B2 cesium iodide by GW (G0W0@PBEsol) → calculated minimum direct band gap 5.997 eV [expt.: band gap 6.4 eV (host lattice of activated phosphor)]
Cs2NiO2 (I4/mmm), -0.8% biaxial strain in the (001) plane by PBEsol → conduction-band effective mass 3.81 m_e
BaSnP2O8 (C2/m), -3% uniaxial strain along [010] by PBE → average volume per atom 14.7 Å3/atom [expt.: unstrained BaSnP2O8 (C2/m): volume 14.13 Å³/atom (293 K, diffraction)]
TiWN$_2$ (#166), at 8 GPa by PBEsol → length of lattice vector a 2.958 Å, c lattice constant 14.92 Å, mass density 11.45 g/cm3, mean NN distance 2.095 Å, shortest center-to-vertex distance in the Ti coordination polyhedron 2.078 Å, distance from titanium to the furthest atom in its first coordination sphere 2.078 Å
Ti$_2$Pt$_2$GeSi (#160), (11$\bar{2}$0) plane strained biaxially by +2% by PBEsol → calculated minimum direct band gap 1.103 eV
Nb$_2$TeSe (#156) by HSE06 → calculated band gap E$_g$ 0.00 eV
LiCaZn$_2$ (#216) by RPBE → elastic modulus C$_{44}$ 18.59 GPa, ν$_H$ 0.378, longitudinal sound velocity v$_l$ (polycrystalline) 4.274 km/s, transverse sound velocity v$_t$ of the polycrystalline aggregate 1.895 km/s, Debye temperature from elastic constants 238.8 K
MgZn$_4$O$_5$ (#8), (100) plane strained biaxially by -2% by PBE → distance from oxygen to the furthest atom in its first coordination sphere 2.002 Å, strain perpendicular to the (100) plane 2.111 %
AlB4N3As2 (Cm) by LDA → m$_h$* (harmonic average over directions) 0.470 m_e
silver chromium diselenide (#160) by PET-OMat-S (machine-learned potential) → average volume per atom 21.6 Å3/atom [expt.: volume 20.74 Å³/atom (300 K, diffraction)]
Mg$_2$ZnO$_3$ (#164), (0001) plane strained biaxially by +1% by PBEsol → average volume per atom 11.3 Å3/atom
MoZrSe4 (P-6m2), +2% biaxial strain in the (0001) plane by LDA (remark: without LO-TO splitting) → highest Γ-point phonon frequency 296 cm-1
NaAgCuF$_4$ (#7), +2.25% shear, axes [010] and [001] by LDA → maximum site-projected spin moment 0.655 μ_B, tangential stress 0.435 GPa
In$_5$AlP$_5$As (#156), +2.4% axial strain along [1$\bar{1}$00] at fixed cross-section by PBEsol → E(ε) − E(0) 5.140 meV atom⁻¹, longitudinal stress in uniaxial tension (+) or compression (−) 2.711 GPa
K2NiF4-type barium orthostannate, -3.6% biaxial strain parallel to (001), zero out-of-plane strain by vdW-DF-C09 (remark: without LO-TO splitting) → highest Γ-point phonon frequency 767 cm-1
PbZrO$_2$Se (#123), cell parameters taken from BaZrO$_2$Se by PBEsol → mean NN distance 2.413 Å, average of the 12 shortest interatomic distances from the Pb site 3.273 Å
wurtzite BAs (P63mc), +2.4% biaxial strain in the (0001) plane, other dimensions held by GW (G0W0@PBE) → calculated band gap E$_g$ 1.62 eV [expt.: unstrained BAs (zincblende, F-43m): band gap 1.82 eV]
MoSe2, sheet, -1% biaxial strain in its plane by LDA (remark: without LO-TO splitting) → highest Γ-point phonon frequency 363 cm-1
calcium ferrite (#63), +2% axial strain along [001] at fixed cross-section by PBEsol → magnetic moment 1.11 Bohr magnetons per atom
TiW$_4$ (#69), (001) plane strained biaxially by +0.8% by EAM (force field) → average volume per atom 16.4 Å3/atom
GeSiO3 (Amm2) by PBE → average volume per atom 12.2 Å3/atom
cadmium(II) oxide, nanosheet, in-plane strain: +1.2%, biaxial by SevenNet-l3i5 (machine-learned potential) (remark: doubtful: the cell's symmetry or starting geometry may have kept it from a lower structure) → highest zone-center phonon frequency of the computed cell 451.4 cm-1, E(ε) − E(0) 7.109 meV atom⁻¹, average in-plane stress (tensile positive) -0.285 N/m
BST50 (#99), uniaxial strain ∥ [110]: -0.8% by SCAN → calculated minimum direct band gap 2.660 eV [expt.: BaSrTi2O6 (alloy, Pm-3m): smallest direct gap 3.96 eV (film, optical transmittance)]
TaWC (#156) by PBE → density of states N(E) averaged over approximately E$_F$ ± 0.2 eV 0.336 states/eV per atom, average v$_F$ 6.576 10⁵ m/s, Drude plasma energy ħω_p averaged over directions 5.628 eV, in-plane Drude plasma frequency 5.412 eV, free-carrier plasma energy in the c direction 6.038 eV, product of resistivity and electron mean free path, averaged over directions 11.11 10⁻¹⁶ Ω m²